* RuKO3 (P21/c), +1% biaxial strain in the (001) plane: PBEsol+DMFT maximum long-time d-shell magnetic moment in the paramagnetic phase 0.684 μ_B, largest unscreened (instantaneous) d-shell local moment 1.569 μ_B
* diniobium carbide (Nb2C) (P-3m1), +0.75% biaxial strain in the (10-10) plane: r²SCAN cell volume per atom 14 A^3/atom
* Ge2S3Te, sheet, -0.8% biaxial strain in its plane: SCAN+rVV10 DOS within ~0.2 eV of E_F 0.222 states/eV per atom
* BaCF (C2/m), +4.5% shear strain between [100] and [010]: LDA calculated lowest direct bandgap 3.200 eV
* Al2TlMg2 (P2/m): HSE06 calculated band gap 0.0 eV
* AgH4C2N3O2 (P21/c): HSE06+D3(BJ) (remark: doubtful) direction-averaged hole mass m_h (harmonic mean) 4.036 m_e
* Au2VTi3 (Cm): r²SCAN cell volume per atom 16 A^3/atom
* tungstenite (tungsten disulfide) (P63/mmc): LDA calculated lowest direct bandgap 1.738 eV [experimental value: smallest direct gap 1.97 eV (spectroscopic ellipsometry)]